Fe5B2Si (space group #140), uniaxially strained by -0.75% along [001]; DFT (PBEsol); density of states N(E) averaged over approximately EF ± 0.4 eV: 0.880 states/eV per atom; spin polarization near EF: -40.40 %; maximum atom-resolved spin moment: 2.094 Bohr magnetons
Pb2HfSnS6 (space group #25); DFT (PBE); V/N: 27.5 Å^3/atom
1T-PtSe2, -4.5% equibiaxial strain in (0001); DFT (r2SCAN); density of states N(E) averaged over approximately EF ± 0.2 eV: 0.158 states/eV per atom
hexagonal LiZnSb (space group P63mc); DFT (PBEsol) (remark: without LO-TO splitting); highest phonon wavenumber at q = 0 (without LO–TO splitting): 265 cm-1
Ga4TeSe2S (space group #156); PBE+D3(BJ); formation energy: -0.51 eV/atom
CaLaBi2O6 (space group Fm-3m); DFT (PBE); polycrystalline P-wave velocity: 4.964 km/s; transverse sound velocity vt of the polycrystalline aggregate: 2.444 km/s; Debye temperature ΘD from the average sound velocity: 317.3 K
CrTaS4 (space group #65), under uniaxial strain of +1.5% in the [010] direction, other dimensions fixed; DFT (PBEsol); avg. NN distance rNN: 2.354 Å; shortest bond length from Cr to its first coordination sphere: 2.293 Å; maximum first-shell bond length around chromium: 2.418 Å
Ba3LaFeO6 (space group R-3c); DFT (r2SCAN); maximum atom-resolved spin moment: 4.050 Bohr magnetons
Ca3Ag3PAs2 (space group P-6), -1.2% biaxial strain in the (0001) plane; DFT (PBEsol); unit cell dimension a: 6.952 Å; length of lattice vector c: 4.256 Å; D_calc: 5.822 g cm⁻³; avg. NN distance rNN: 2.730 Å; shortest bond length from Ca to its first coordination sphere: 2.905 Å; maximum first-shell bond length around calcium: 3.646 Å
Ga2AlBAs4 (space group #156); PET-OMAD-S (machine-learned potential) (remark: without LO-TO splitting); highest phonon wavenumber at q = 0 (without LO–TO splitting): 595 cm-1
Zr2CS MAX phase, at 7.5 gigapascals; MACE-MPA-0 (machine-learned potential); V/N: 14.9 Å^3/atom; vs experiment: Zr2CS (P63/mmc) at ambient pressure: volume 15.12 Å³/atom (diffraction)
Al4PAs3 (space group #121); GFN1-xTB (tight binding); Voigt–Reuss–Hill shear modulus: 30.71 GPa; isotropic Young's modulus in the Voigt–Reuss–Hill (VRH) scheme: 80.13 GPa; elastic tensor component C11: 94.73 GPa; elastic tensor component C12: 55.18 GPa; elastic tensor component C13: 55.51 GPa; elastic tensor component C33: 93.69 GPa
Ta2TiC3 (space group P-3m1); WC; density of states N(E) averaged over approximately EF ± 0.2 eV: 0.314 states/eV per atom
Hg2TeS (space group P-4m2), on the lattice of Cd2TeS; DFT (PBEsol) (remark: without LO-TO splitting); highest phonon wavenumber at q = 0 (without LO–TO splitting): 225 cm-1
TiSiO4 (space group Cmmm), +2% biaxial strain in the (001) plane, other dimensions held; DFT (PBE); calculated electronic band gap: 1.11 eV
In2GaAlO6 (space group #8), keeping the Sc2GaAlO6 lattice; DFT (PBEsol); avg. NN distance rNN: 1.919 Å; ⟨dNN⟩ (In site, 6-fold coordination): 2.162 Å
CrMnAs2 (space group #26); DFT (PBEsol) (remark: doubtful); density of states N(E) averaged over approximately EF ± 0.2 eV: 0.538 states/eV per atom; spin polarization near EF: -23.48 %
SnReS4, free-standing 2D crystal; RPBE (remark: doubtful); density of states N(E) averaged over approximately EF ± 0.2 eV: 0.170 states/eV per atom
Mg3Ag4In (space group #166), (0001)-plane biaxial strain: +1%, cell clamped out of plane; vdW-DF2; density of states N(E) averaged over approximately EF ± 0.2 eV: 0.288 states/eV per atom
TiWO5 (space group #107); DFT (r2SCAN) (remark: doubtful); electron effective mass: 0.41 mₑ
Mn3SeO6 (space group R-3), on the lattice of Mn3TeO6; DFT (PBE); avg. NN distance rNN: 2.038 Å; ⟨dNN⟩ (Se site, 6-fold coordination): 2.047 Å
TiMoN2 (space group #187); DFT (r2SCAN); density of states N(E) averaged over approximately EF ± 0.2 eV: 0.285 states/eV per atom; mean magnitude of the group velocity on the Fermi surface: 2.218 10⁵ m/s
TaNb2VO10 (space group #6); DFT (r2SCAN); calculated minimum vertical band gap: 1.545 eV
Sn2ZrTiO6 (space group #38), +0.75% equibiaxial strain in (001); DFT (r2SCAN); elastic strain energy: 1.146 meV per atom; average of the two in-plane principal stresses (tension taken as positive): 2.001 GPa